First-principles data

When CGe3 [P63mc, #186] (biaxially strained by +2.25% in the (0001) plane) is calculated with GFN1-xTB (tight binding), the mean density of states in a window of roughly ±0.2 eV centred on EF is 0.126 states/eV per atom, the total energy per atom referenced to zero strain is 9.588 meV atom⁻¹ and the mean in-plane stress (negative in compression) is 3.446 GPa. We ran r2SCAN on RuPd2Ni3Si3 [Amm2] (-1.5% biaxial strain in the (001) plane) and found that its mean density of states in a window of roughly ±0.2 eV centred on EF is 0.417 states/eV per atom. We ran PBEsol on C3Ge4Si [P3m1, #156] (1.5 GPa) and found that its mean density of states in a window of roughly ±0.2 eV centred on EF is 0.305 states/eV per atom. When Cu9Ni [P-6m2, #187] is calculated with PBEsol, the mean density of states in a window of roughly ±0.2 eV centred on EF is 0.406 states/eV per atom, the maximum site-projected spin moment is 0.104 μ_B and the DOS spin polarization near EF is -6.96 %. We ran RPBE on PtRu3 [Imm2, #44] (biaxially strained by +0.75% in the (001) plane) and found that its mean density of states in a window of roughly ±0.2 eV centred on EF is 1.134 states/eV per atom and its average Fermi velocity is 3.767 10⁵ m/s. We ran r2SCAN on a free-standing 2D crystal of Se4SnZr (in-plane uniaxial ε = +2%, ⊥ shortest lattice translation) and found that its mean density of states in a window of roughly ±0.2 eV centred on EF is 0.163 states/eV per atom. We ran PBEsol on Fe2CoNi5 [Pmmm] (-1.6% biaxial strain in the (100) plane) and found that its mean density of states in a window of roughly ±0.2 eV centred on EF is 0.659 states/eV per atom, its DOS spin polarization near EF is -54.79 %, its maximum site-projected spin moment is 2.741 μ_B, its total energy per atom referenced to zero strain is 5.337 meV atom⁻¹ and its mean in-plane stress (negative in compression) is -5.202 GPa. We ran PBEsol on A15 AlNb3 and found that its mean density of states in a window of roughly ±0.2 eV centred on EF is 1.526 states/eV per atom. We ran LDA on BaTi2Sb2S [P4/mmm] (+1.6% uniaxial strain along [001]) and found that its mean density of states in a window of roughly ±0.2 eV centred on EF is 1.147 states/eV per atom and its maximum site-projected spin moment is 0.000 μ_B. When Cu5Ti3W2 [P3m1, #156] (10 GPa) is calculated with AM05 (remark: doubtful: the average over energy may be far from the value at the Fermi level itself, and can even change the other way), the mean density of states in a window of roughly ±0.2 eV centred on EF is 0.913 states/eV per atom. We ran r2SCAN on GeMoSi3W [Amm2, #38] and found that its mean density of states in a window of roughly ±0.2 eV centred on EF is 0.075 states/eV per atom. We ran LDA on MoTi [Cmmm, #65] (uniaxially strained by +3% along [001]) and found that its mean density of states in a window of roughly ±0.2 eV centred on EF is 1.226 states/eV per atom, its average Fermi velocity is 4.469 10⁵ m/s and its stress along the uniaxial loading direction (positive for tension) is 4.478 GPa. Measurements on Co (cubic close-packed (fcc), nanocrystalline, Fm-3m) find an ordered moment of 1.8 μB (film, 21.6 nm, for Co, 300 K, SQUID magnetometry). We ran PBE on Co [Fm-3m, #225] and found that its mean density of states in a window of roughly ±0.2 eV centred on EF is 1.126 states/eV per atom, its average Fermi velocity is 3.798 10⁵ m/s, its DOS spin polarization near EF is -73.50 % and its maximum site-projected spin moment is 1.669 μ_B. We ran PBE on GeIr3PdSi3 [Pm, #6] and found that its mean density of states in a window of roughly ±0.2 eV centred on EF is 0.229 states/eV per atom. We ran PBEsol+D3(BJ) on Cu2BiSb [P-6m2] (-3% biaxial strain in the (0001) plane) and found that its mean density of states in a window of roughly ±0.2 eV centred on EF is 0.408 states/eV per atom and its average Fermi velocity is 8.379 10⁵ m/s. We ran PBE on CdNiSeTe [R3m, #160] and found that its mean density of states in a window of roughly ±0.2 eV centred on EF is 1.033 states/eV per atom and its average Fermi velocity is 3.585 10⁵ m/s. We ran PBE on HfSi2Zr [Cmmm, #65] and found that its mean density of states in a window of roughly ±0.2 eV centred on EF is 0.470 states/eV per atom and its average Fermi velocity is 4.367 10⁵ m/s. When Ba2CaO6Os [Fm-3m, #225] (12 GPa) is calculated with TPSS, the mean density of states in a window of roughly ±0.2 eV centred on EF is 0.451 states/eV per atom, the DOS spin polarization near EF is 80.54 % and the maximum site-projected spin moment is 1.261 μ_B. When Ga2La [P6/mmm, #191] is calculated with PBE, the mean density of states in a window of roughly ±0.2 eV centred on EF is 0.554 states/eV per atom and the average Fermi velocity is 4.656 10⁵ m/s. We ran LDA on a free-standing 2D crystal of HgSeSnTe (in-plane uniaxial ε = +1.5%, ⊥ shortest lattice translation) (remark: doubtful: the k-mesh, or the interpolation on it, may be too coarse) and found that its mean density of states in a window of roughly ±0.2 eV centred on EF is 0.358 states/eV per atom. We ran PBEsol on FHg2P [R3m, #160] (1.5 GPa) and found that its mean density of states in a window of roughly ±0.2 eV centred on EF is 0.207 states/eV per atom. When CoMoNbRu [Pmmm, #47] is calculated with PBEsol, the mean density of states in a window of roughly ±0.2 eV centred on EF is 1.096 states/eV per atom and the average Fermi velocity is 4.315 10⁵ m/s. When HfS4V [P-6m2, #187] (in the unit cell of MoVS4) is calculated with WC, the mean density of states in a window of roughly ±0.2 eV centred on EF is 0.566 states/eV per atom. Experiment gives FePt (P4/mmm) an ordered moment of 2.8 μB (for Fe). When FePt [Pm-3m, #221] is calculated with r²SCAN+rVV10 (remark: not the ground state), the mean density of states in a window of roughly ±0.2 eV centred on EF is 1.106 states/eV per atom, the average Fermi velocity is 3.722 10⁵ m/s, the DOS spin polarization near EF is -72.20 % and the maximum site-projected spin moment is 3.288 μ_B.